{"formula": "Hf₂ZrRh", "sg": "P4/mmm", "case": "[110] axis strained uniaxially by +0.8%", "xc": "PET-MAD-S 1.6 (machine-learned potential)", "remark": "without LO-TO splitting", "ω_max(Γ) [1/cm]": 154}
{"formula": "ScInZr₂B₄", "sg": "Cmmm", "xc": "MACE-MPA-0 (machine-learned potential)", "bulk elastic modulus [GPa]": 118}
{"formula": "HgZn₃S₂Te₂", "sg": "P3m1", "xc": "hybrid DFT (HSE06)", "average volume per atom [Å³/atom]": 25.8}
{"formula": "Mn₂CoAl", "sg": "F4̄3m", "case": "[001] axis strained uniaxially by -0.5%", "xc": "DFT (PBEsol)", "remark": "doubtful", "maximum atom-resolved spin moment [μ_B]": 2.393, "elastic strain energy [meV atom⁻¹]": 0.171, "applied uniaxial stress (σ > 0 for tension) [GPa]": -0.993}
{"formula": "NaAg₃HfS₄", "sg": "P4̄3m", "xc": "MACE-MPA-0+D3(BJ) (machine-learned potential)", "remark": "without LO-TO splitting", "ω_max(Γ) [1/cm]": 362}
{"formula": "akimotoite (magnesium metasilicate)", "sg": "R3̄", "xc": "DFT (PBEsol)", "average volume per atom [Å³/atom]": 8.8, "observed": "volume 8.75 Å³/atom (diffraction)"}
{"formula": "NbAl", "sg": "Cmmm", "xc": "RPA@r²SCAN", "formation energy from the elements [eV per atom]": -0.33}
{"formula": "magnesium selenide (MgSe)", "sg": "P4/nmm", "xc": "HSE06+D3", "density ρ [g/cm³]": 3.632, "average distance from each atom to its closest neighbor [Å]": 2.597, "length of lattice vector a [Å]": 4.586, "mean bond length between the Se site and its 4 nearest neighbours [Å]": 2.597, "observed": "MgSe (phase not stated): density 4.21 g/cm³"}